Calculated properties

K1 Mg1 Sb1 in P4/nmm
functional: r²SCAN
remark: without LO-TO splitting
maximum zone-center phonon frequency (no LO-TO splitting): 269 cm-1

ScF3 in P-3m1, at 12 GPa
functional: GGA-PBEsol
remark: without LO-TO splitting
maximum zone-center phonon frequency (no LO-TO splitting): 524 cm-1
observed: ScF3 (Pm-3m) at ambient pressure: highest zone-centre phonon = 520 cm⁻¹ (powder, infrared absorption band)

Be2 Co1 Mn1 in Fm-3m
functional: MACE-MPA-0 (machine-learned potential)
remark: without LO-TO splitting
maximum zone-center phonon frequency (no LO-TO splitting): 489 cm-1

Cd1 Hg1 Te3 Zn1 in P3m1
functional: r²SCAN
remark: without LO-TO splitting
maximum zone-center phonon frequency (no LO-TO splitting): 177 cm-1

Ti2GaB in P63/mmc
functional: PET-OMAD-S (machine-learned potential)
remark: without LO-TO splitting
maximum zone-center phonon frequency (no LO-TO splitting): 600 cm-1

Hf1 O8 Sn2 Ti1 in P-1
functional: MACE-MPA-0 (machine-learned potential)
remark: without LO-TO splitting
maximum zone-center phonon frequency (no LO-TO splitting): 746 cm-1

Pd1 Sn1 Zr1 in F-43m
functional: GGA-PBE
remark: without LO-TO splitting
maximum zone-center phonon frequency (no LO-TO splitting): 188 cm-1

YMg2 in P6/mmm
functional: PET-MAD-S 1.6 (machine-learned potential)
remark: without LO-TO splitting
maximum zone-center phonon frequency (no LO-TO splitting): 246 cm-1

Al2 Ge2 La1 in P-3m1, -0.75% biaxial strain in the (0001) plane
functional: PET-MAD-S 1.6 (machine-learned potential)
remark: without LO-TO splitting
maximum zone-center phonon frequency (no LO-TO splitting): 306 cm-1

As1 Au1 Ca2 in Fm-3m, -1.5% biaxial strain in the (110) plane
functional: GGA-PBEsol
remark: without LO-TO splitting
maximum zone-center phonon frequency (no LO-TO splitting): 205 cm-1

Ga1 In1 Sb2 in C222
functional: SevenNet-0 (machine-learned potential)
remark: without LO-TO splitting
maximum zone-center phonon frequency (no LO-TO splitting): 109 cm-1

antimony sulfobromide in Pnma, +1.5% biaxial strain in the (001) plane
functional: PBE+D3(BJ)
remark: without LO-TO splitting
maximum zone-center phonon frequency (no LO-TO splitting): 315 cm-1

Zn2CdWO6 in Imm2
functional: GGA-PBEsol
remark: without LO-TO splitting
maximum zone-center phonon frequency (no LO-TO splitting): 842 cm-1

Co4 N4 Os1 in P-43m
functional: PET-OMat-S (machine-learned potential)
remark: without LO-TO splitting
maximum zone-center phonon frequency (no LO-TO splitting): 688 cm-1

rock-salt niobium nitride
functional: GGA-PBE
remark: without LO-TO splitting
maximum zone-center phonon frequency (no LO-TO splitting): 372 cm-1

Au5 Li3 in P3m1
functional: PET-OMat-S (machine-learned potential)
remark: without LO-TO splitting
maximum zone-center phonon frequency (no LO-TO splitting): 394 cm-1

N4 V3 Zr1 in Cmmm
functional: PET-OMat-S (machine-learned potential)
remark: not the ground state; without LO-TO splitting
maximum zone-center phonon frequency (no LO-TO splitting): 634 cm-1

Al1 O3 Ti1 in R3c
functional: PET-OMat-S (machine-learned potential)
remark: without LO-TO splitting
maximum zone-center phonon frequency (no LO-TO splitting): 642 cm-1

As1 Ga1 In1 P1 in Pmm2, +0.5% biaxial strain in the (100) plane
functional: PET-MAD-S 1.6+D3(BJ) (machine-learned potential)
remark: without LO-TO splitting
maximum zone-center phonon frequency (no LO-TO splitting): 323 cm-1

Ba3 La1 Pb2 in Immm
functional: GGA-PBEsol
remark: without LO-TO splitting
maximum zone-center phonon frequency (no LO-TO splitting): 95 cm-1

Hf1 O6 Ta2 in P-3m1
functional: MACE-MPA-0 (machine-learned potential)
remark: doubtful: it relaxed to a cell whose proportions differ from the given one's by over 8%; without LO-TO splitting
maximum zone-center phonon frequency (no LO-TO splitting): 522 cm-1

Cl2 O1 Ru1, atomically thin sheet, +1% biaxial strain in its plane
functional: GGA-PBE
remark: without LO-TO splitting
maximum zone-center phonon frequency (no LO-TO splitting): 723 cm-1

ZnSiN2 in R3m, +1.2% biaxial strain in the (0001) plane
functional: PET-OMat-S+D3(BJ) (machine-learned potential)
remark: without LO-TO splitting
maximum zone-center phonon frequency (no LO-TO splitting): 1000 cm-1

rutile titanium dioxide in P4$_{2}$/mnm, +3% biaxial strain in the (100) plane
functional: rigid-ion Morse (force field)
remark: without LO-TO splitting
maximum zone-center phonon frequency (no LO-TO splitting): 847 cm-1
observed: unstrained TiO2 (rutile, P42/mnm): highest zone-centre phonon = 826 cm⁻¹ (Raman-active B2g mode)